According to HSE06@PBE, Cs2AgBiCl6 double perovskite (space group Fm-3m) has a calculated bandgap of 2.87 eV. In experiments on it, the band gap is 2.77 eV (elpasolite (double perovskite), powder, indirect).

According to DFT-LDA, PtNbS<sub>2</sub>Se<sub>2</sub> (space group P3m1, No. 156) (remark: doubtful: it includes the strain energy of another functional's geometry) has a formation energy per atom of -0.71 eV/atom.

According to DFT (r2SCAN), orthorhombic CaTiO3 (space group Pnma) (+1% biaxial strain in the (001) plane) has an average volume per atom of 11.4 Å³ per atom. Experimentally, unstrained CaTiO3 (Pnma) has a volume of 11.18 Å³/atom (298 K, diffraction).

According to PET-MAD-S 1.6 (machine-learned potential), orthorhombic NiGe (space group Pnma) (+1% biaxial strain in the (001) plane) has an average volume per atom of 13.4 Å³ per atom. Experiment gives unstrained NiGe (Pnma) a volume of 13.40 Å³/atom (diffraction).

At the DFT (PBEsol) level, Ti<sub>5</sub>NbO<sub>12</sub> (space group C2/m, No. 12) shows a lattice parameter a of 8.817 angstrom, a b-axis lattice constant of 6.570 angstrom, a c-axis length of 7.176 angstrom, a density of 4.566 g cm⁻³, a mean nearest-neighbour (NN) spacing of 1.945 angstrom and a conventional unit cell angle β of 113.5 degrees.

At the DFT (r2SCAN) level, Al<sub>7</sub>Pt<sub>3</sub>MoW (space group P312, No. 149) ((11-20)-plane biaxial strain: -3%) shows an average volume per atom of 14.6 Å³ per atom.

According to PBE0, ScAl2B5P8 (space group Cm) has a calculated smallest valence-to-conduction band gap at the same k-point of 1.777 eV.

According to DFT (PBEsol), Si<sub>3</sub>P<sub>4</sub> (space group I-43d, No. 220) has a calculated bandgap of 0.00 eV.

According to PET-OMat-S (machine-learned potential), Ti<sub>3</sub>ZrSi<sub>4</sub> (space group Cmc2<sub>1</sub>, No. 36) ((100)-plane biaxial strain: +1.5%) has an average volume per atom of 16.0 Å³ per atom.

At the HSE06@PBE level, a sheet of Zr<sub>3</sub>Cl<sub>4</sub>F<sub>2</sub> (uniaxial ΔL/L<sub>0</sub> = -1.5% along the in-plane direction orthogonal to a shortest lattice vector) shows a calculated bandgap of 1.62 eV.

At the MACE-MPA-0 (machine-learned potential) level, W<sub>3</sub>GeSi<sub>5</sub> (space group Fmm2, No. 42) (uniaxial strain ε = -3% along [001]) shows an energy difference ΔE with respect to the unstrained lattice of 22.24 meV/atom and a stress along the uniaxial loading direction (positive for tension) of -17.37 GPa.

According to DFT (r2SCAN), Zn<sub>2</sub>CdSeTe<sub>2</sub> (space group Cm, No. 8) (lattice fixed to that of CdZn<sub>2</sub>STe<sub>2</sub>) has a lowest zone-centre optic mode frequency (negative when imaginary) of 40.27 1/cm.

According to DFT (PBEsol), magnesium phosphide (Mg<sub>3</sub>P<sub>2</sub>) (space group P-3m1, No. 164) has a Debye temperature from elastic constants of 447.0 K.

According to PBEsol+D3(BJ), Al<sub>2</sub>InBN<sub>4</sub> (space group Amm2, No. 38) (remark: doubtful: it includes the strain energy of another functional's geometry) has a formation energy per atom of -0.12 eV/atom.

At the PET-OMAD-S (machine-learned potential) level, SnSi<sub>5</sub>Ge<sub>6</sub> (space group Pm, No. 6) (remark: without LO-TO splitting) shows a top zone-centre optical mode of 394 1/cm.

At the optB88-vdW level, platinum ditelluride (PtTe<sub>2</sub>) (space group P-3m1, No. 164) (remark: doubtful: it relaxed to a cell whose proportions differ from the given one's by over 8%) shows an average volume per atom of 27.0 Å³ per atom. In experiments on PtTe2 (P-3m1), the volume is 24.43 Å³/atom (diffraction).